| Crystal | Space group | System | Functional | Calculated bandgap energy [eV] | observed |
|---|---|---|---|---|---|
| tetragonal BaPbSn2O6 | P4/mmm | - | HSE06@PBE | 2.36 | - |
| rhombohedral ordered Ga0.5Al1.5O3 | R3 | -3% uniaxial strain along [0001], other dimensions held | PBE0@PBE | 7.19 | Ga0.5Al1.5O3 (alloy, R-3c): band gap 7.88 eV (film, XPS energy-loss onset) |
| ZrAlCSi | R3m | - | MS2 | 0.00 | - |
| trigonal Sn2SbAuTe5 | P3m1 | - | SCAN | 0.00 | - |